Calculated properties

MgZnGeSb₂ in P6̄m2 by r2SCAN meta-GGA -> unit-cell edge length a 4.250 angstrom, c 16.89 angstrom, crystal density 5.102 g/cm^3, average nearest-neighbor distance ⟨d_NN⟩ 2.659 angstrom, minimum first-shell distance around Zn 2.487 angstrom, longest Zn–neighbour distance in the first coordination sphere 2.648 angstrom
TaMnRhAl in F4̄3m by DFT (PBE) (remark: without LO-TO splitting) -> highest-frequency Γ mode without LO–TO splitting 302 cm-1
ε-Cu₃Sn in Pmmn, -1.2% biaxial strain parallel to (001) by SevenNet-l3i5 (machine-learned potential) -> atomic volume 14.3 Å³/atom [experiment: unstrained Cu3Sn (Pmmn): volume 14.05 Å³/atom (diffraction)]
ordered NiSi₀.₂₅Ge₀.₇₅ in Cm, -2.4% [100] uniaxial strain by PET-OMat-S (machine-learned potential) -> atomic volume 13.2 Å³/atom